Calculated properties

NaCdI3 [R-3], +1% biaxial strain in the (0001) plane; RS-DDH; calculated smallest valence-to-conduction band gap at the same k-point 3.829 eV
MoO₃-II [P2₁/m, No. 11], strained +3% in shear between [100] and [010]; B1WC; calculated smallest valence-to-conduction band gap at the same k-point 4.097 eV; median photon energy of the optical transitions 7.081 eV; vs expt.: MoO3 (orthorhombic alpha-MoO3, Pnma): smallest direct gap = 3.2 eV (nanostructure, diffuse reflectance spectroscopy)
Al₃BAs₃Sb [Amm2, No. 38], uniaxial strain ∥ [001]: -3%, transverse dimensions constant; GLLB-SC; calculated smallest valence-to-conduction band gap at the same k-point 1.307 eV
Li2GeBr4 [I4/mmm]; HSE06; calculated smallest valence-to-conduction band gap at the same k-point 1.757 eV; orientationally averaged effective hole mass (harmonic average) 0.182 m_e
C₂H₁₀N₂O₅ [P2₁2₁2, No. 18], external pressure of 2 GPa; HSE06+D3(BJ); calculated smallest valence-to-conduction band gap at the same k-point 5.083 eV
TlMgSbBr6 [P312], at 1 GPa; v2-sregTM; calculated smallest valence-to-conduction band gap at the same k-point 2.899 eV
LaYScAlO₆ [R3, No. 146]; HSE06; calculated smallest valence-to-conduction band gap at the same k-point 6.052 eV
monoclinic AgCNS, strained +4.5% in shear between [100] and [010]; GW (G₀W₀@r2SCAN); calculated smallest valence-to-conduction band gap at the same k-point 4.085 eV